| crystal | symmetry | case | experiment | method | mean atomic volume [Å³/atom] |
|---|---|---|---|---|---|
| Ta3IrNi2 | P4/mmm | - | - | HSE06 hybrid DFT | 15 |
| Ca1 Co1 H6 Li1 | F-43m, no. 216 | - | - | PET-OMat-S+D3(BJ) (machine-learned potential) | 8 |
| MnPt | P4/mmm | - | volume = 14.66 Å³/atom (diffraction) | HSE06 hybrid DFT | 15 |
| cubic HgF2 | - | - | volume = 14.17 Å³/atom (diffraction) | r²SCAN+D3(BJ) | 14 |
| Ag1 Cd1 K1 S1 Se1 | P-1, no. 2 | - | - | GGA-PBEsol | 27 |
| SnSi2 | I41/amd | +1.6% biaxial strain in the (110) plane | - | PET-MAD-S 1.6 (machine-learned potential) | 25 |
| As1 P1 Se1 Te1 Zr2 | Cm, no. 8 | - | - | r2SCAN meta-GGA | 21 |
| Hg3 Pb4 S6 Se1 | R3m, no. 160 | at 1 GPa | - | r2SCAN meta-GGA | 31 |
| CH2ClF | P2_1, no. 4 | at 4 GPa | CH2ClF (P21) at ambient pressure: volume = 13.39 Å³/atom (30 K, diffraction) | HSE06+D3 | 11 |
| Zr4GeSi | I422 | - | - | HSE06 hybrid DFT | 20 |
| Al4SbAsBi2 | I-4 | - | - | MACE-MPA-0 (machine-learned potential) | 30 |
| A15 Cr3Pt | Pm-3n | at 6 GPa | Cr3Pt (Pm-3n) at ambient pressure: volume = 13.03 Å³/atom (diffraction) | DFT-LDA | 12 |
| B1 Hf5 N4 | I4/m, no. 87 | - | - | HSEsol | 12 |
| In3 Ni2 | P-3m1, no. 164 | - | volume = 17.65 Å³/atom (diffraction) | HSE06 hybrid DFT | 18 |
| As1 Ga1 Ni1 | P4/nmm, no. 129 | - | - | SevenNet-l3i5 (machine-learned potential) | 15 |
| Ru1 V5 | Cmmm, no. 65 | ε_biax = -1.5% in the (100) plane | - | HSE06 hybrid DFT | 13 |